First-principles data

| Compound | Symmetry | System | observed | Theory | Remark | Cell volume per atom [Å^3/atom] |
|---|---|---|---|---|---|---|
| Ba₂ScAuO₆ | Fm3̄m, no. 225 | - | - | HSE06 | - | 13.6 |
| LaNbO4 | I41/a | -3% uniaxial strain along [001] | unstrained LaNbO4 (C2/c): volume = 13.95 Å³/atom (diffraction) | PET-OMat-S (machine-learned potential) | - | 14.3 |
| NbMoV₄ | I4̄m2, no. 119 | - | - | r²SCAN | - | 14.6 |
| Cu₂CdHfSe₂Te₂ | Fmm2, no. 42 | - | - | LDA | - | 25.3 |
| Si₅CGe₄ | I4̄m2, no. 119 | at 3 GPa | - | HSE12s | - | 18.2 |
| Zr₂Nb₂CO₃ | Cmmm, no. 65 | - | - | MACE-MPA-0 (machine-learned potential) | doubtful: it relaxed to a cell whose proportions differ from the given one's by over 8% | 12.0 |
| Cs₂Co₄Se₃S | Amm2, no. 38 | - | - | PBEsol | - | 20.4 |
| BaAlBSnO₆ | R3, no. 146 | - | - | MACE-MPA-0 (machine-learned potential) | - | 14.6 |
| Co₇Cu | Fm3̄m, no. 225 | - | - | PET-OMat-S (machine-learned potential) | - | 11.0 |
| Tl2Pb2S3 | C2/m | - | - | rVV10 | - | 29.3 |
| YOs2Si2 | I4/mmm | - | - | MACE-MPA-0 (machine-learned potential) | - | 17.1 |
| MoWFe₆Si₄ | I4/mmm, no. 139 | - | - | HSE06 | - | 10.8 |
| Li2InGaSe4 | I-4 | +1% uniaxial strain along [001] | - | rev-vdW-DF2 | - | 25.0 |
| Ta3ZrW2 | P4/mmm | - | - | r²SCAN-L | - | 18.2 |
| LaCuZnGa2 | I-4m2 | - | - | HSE06 | - | 19.3 |
| strontium aluminum niobate | Fm3̄m, no. 225 | +0.5% biaxial strain in the (110) plane | - | PBEsol | - | 11.8 |
| Hg₅SSeTe₃ | R3m, no. 160 | +1% uniaxial strain along [0001] | - | LDA | - | 31.0 |
| TiAu4 | I4/m | - | - | PET-OMat-S (machine-learned potential) | - | 17.3 |
| Sn₄GeSe₆ | C2/m, no. 12 | - | - | HSE06 | - | 26.6 |
| CaGaN | P4₂/mmc, no. 131 | - | CaGaN (P4/nmm): volume = 16.05 Å³/atom (diffraction) | PET-OMAD-S (machine-learned potential) | - | 16.5 |
| Mg₄CuGa | I422, no. 97 | - | - | PBEsol | - | 18.8 |
| In₃AlPSb₃ | R3m, no. 160 | - | - | PBEsol | - | 30.8 |
| 2H-tungsten(IV) sulfide | - | at 2 GPa | WS2 (P63/mmc) at ambient pressure: volume = 17.68 Å³/atom (diffraction) | LDA | - | 16.4 |
| B2 CoFe | - | -2.4% biaxial strain in the (110) plane | unstrained CoFe (Pm-3m): volume = 11.66 Å³/atom (diffraction) | r²SCAN+rVV10 | - | 10.9 |
| Ti₃Mo₃Ge₂Si | P6̄2m, no. 189 | -2% uniaxial strain along [0001] | - | PET-MAD-S 1.6 (machine-learned potential) | - | 15.3 |
| TiNbMoN₃ | Cm, no. 8 | - | - | PBEsol | - | 10.0 |
| Cs₂Sn₂Cl₅I | Amm2, no. 38 | +1% biaxial strain in the (001) plane | - | HSE06 | - | 39.1 |
| MgCd₂S₃ | I4̄m2, no. 119 | - | - | PET-OMAD-S (machine-learned potential) | - | 24.0 |
| VRuPt₂ | P4/mmm, no. 123 | - | - | SevenNet-l3i5 (machine-learned potential) | - | 14.5 |
| Ga₂AlAsSb₂ | P3m1, no. 156 | - | - | PBEsol | - | 26.8 |
| In2Ga2PAs3 | P3m1 | +2.4% uniaxial strain along [0001] | - | PBEsol | - | 25.1 |
| KAuSe | Cmcm, no. 63 | - | volume = 29.27 Å³/atom (diffraction) | PBEsol | - | 29.2 |